First-principles data

GeSSe (space group Cc), -3% uniaxial strain along [001]
functional: PBEsol
V/N: 25.2 Å^3/atom

alpha-quartz SiO2 (space group P3_121), at 5 gigapascals
functional: non-SCC DFTB (tight binding)
V/N: 10.8 Å^3/atom
measured: SiO2 (P3221) at ambient pressure: volume 12.57 Å³/atom (diffraction)

EuCdZnP2 (space group P3m1)
functional: MACE-MPA-0 (machine-learned potential)
E_f: -0.66 eV atom⁻¹

Ga4P3Sb (space group Amm2)
functional: PBE
polycrystalline shear modulus in the Voigt-Reuss-Hill approximation: 41.91 GPa
Young's modulus (Voigt–Reuss–Hill average): 103.3 GPa
VRH Poisson's ratio: 0.232
empirical Vickers hardness estimate: 6.328 GPa
polycrystalline P-wave velocity: 5.195 km/s
transverse sound velocity v_t of the polycrystalline aggregate: 3.068 km/s

ZrS2, sheet
functional: LDA
E_vac − E_VBM: 6.50 eV

NiSc (space group Pm-3m), -3% biaxial strain in the (001) plane
functional: PBEsol
remark: doubtful: the k-mesh, or the interpolation on it, may be too coarse
average DOS within approximately ±0.2 eV of the Fermi level: 0.643 states/eV per atom

PbBi2Se4, sheet, +3% uniaxial strain in its plane, at right angles to a shortest lattice vector
functional: PBEsol
CBM depth below vacuum: 5.26 eV

LaYAl2O6 (space group I-42m)
functional: PBEsol
lowest zone-center optical phonon frequency (negative if imaginary): -124.0 1/cm